## trigonal Al4 S1 Se3 (P3m1)
r2SCAN+rVV10 results
stiffness matrix element C13: 9.40 GPa
stiffness matrix element C33: 34.36 GPa
stiffness matrix element C44: 8.36 GPa

## tetragonal Co3 Fe5 Pt2 (P4/mmm)
PET-OMat-S (machine-learned potential) results
remark: without LO-TO splitting
maximum zone-center phonon frequency (no LO-TO splitting): 262 cm-1

## Ba1 Ge1 O2, two-dimensional structure
DFT (PBE) results
VBM depth below vacuum: 3.01 eV

## rhombohedral As7 Ga3 In4 (R3m), R3m order with 29% unlike pairs
DFT (PBE) results
formation energy from the elements: -0.26 eV atom⁻¹

## NiAs-type RhBi
DFT (PBEsol) results
cell length a: 4.114 Å
c-axis lattice parameter: 5.634 Å
volumetric mass density: 12.55 g/cm³
mean NN distance: 2.761 Å
lab value: a = 4.094, c = 5.663 Å (B8_1 (NiAs type)), density = 12.65 g/cm³ (pycnometric)

## rhombohedral Al5 In2 P7 (R3m)
GFN1-xTB (tight binding) results
remark: without LO-TO splitting
maximum zone-center phonon frequency (no LO-TO splitting): 407 cm-1

## orthorhombic Ag1 Na3 S2 (Ibam), -0.5% biaxial strain in the (001) plane
DFT (PBEsol) results
mean atomic volume: 22.6 Å3/atom
lab value: unstrained Ag1 Na3 S2 (Ibam): volume = 23.06 Å³/atom (diffraction)

## thortveitite-type Cd2As2O7 (C2/m), +1.5% biaxial strain in the (001) plane
HSE06@PBE results
calculated direct band gap: 3.588 eV

## orthorhombic Mo1 O12 W3 (Pmm2)
DFT (PBE) results
remark: doubtful
electron band mass: 0.24 mₑ

## rock-salt YN
DFT (LDA) results
vL (polycrystal): 7.678 km/s
transverse sound velocity vt of the polycrystalline aggregate: 4.708 km/s
ΘD (elastic): 642.5 K

## alpha-LiAlO2 (R-3m)
DFT (LDA) results
electron band mass: 0.56 mₑ

## trigonal As2 Cl2 Nb1 Sb1 (P3m1)
PET-OMat-S (machine-learned potential) results
remark: doubtful: it includes the strain energy of another functional's geometry
formation energy from the elements: -0.34 eV atom⁻¹

## hexagonal ZnS
HSE06@PBE results
calculated band gap Eg: 3.38 eV
lab value: band gap = 3.91 eV (2H, 2 K, gap at Gamma)

## Ge4SSe2Te (Pm), +3.38% shear strain between [100] and [010]
rev-vdW-DF2 results
hole effective mass (harmonic mean over directions): 0.477 mₑ
strain energy per atom: 3.661 meV/atom
τ_shear: 1.442 GPa

## rhombohedral Cd1 Ge1 Hf1 Mg1 O6 (R3)
DFT (PBE) results
electron band mass: 0.33 mₑ

## RuSi (F-43m)
DFT (LDA) results
mean atomic volume: 17.8 Å3/atom

## defect chalcopyrite ZnIn2Se4, +0.75% biaxial strain in the (001) plane
DFT (PBEsol) results
mean atomic volume: 26.6 Å3/atom
lab value: unstrained ZnIn2Se4 (I-4): volume = 26.60 Å³/atom (diffraction)

## marshite (CuI), at 4 GPa
SCAN results
mean atomic volume: 25.4 Å3/atom
lab value: CuI (F-43m) at ambient pressure: volume = 27.74 Å³/atom (diffraction)

## Ruddlesden–Popper LiLaTiO4, -2.25% biaxial strain in the (001) plane, other dimensions held
hybrid DFT (HSE06) results
calculated direct band gap: 4.199 eV

## trigonal La2 Lu1 O6 Y1 (P3m1), P3m1 order with 40% unlike pairs
DFT (PBE) results
mean atomic volume: 15.0 Å3/atom

## orthorhombic Ca1 Nb2 O6 Pb1 (Amm2), -4.5% uniaxial strain along [100], other dimensions held
DFT (PBEsol) results
calculated band gap Eg: 0.00 eV

## trigonal Al2 C3 N3 Nb8 (P-3m1)
DFT (PBEsol) results
formation energy from the elements: -0.92 eV atom⁻¹

## Li2CoHfF8 (I-4)
PBE+U results
mean atomic volume: 10.9 Å3/atom

## wurtzite-derived ZnSiN2
DFT (PBEsol) results
remark: doubtful
hole effective mass (harmonic mean over directions): 1.193 mₑ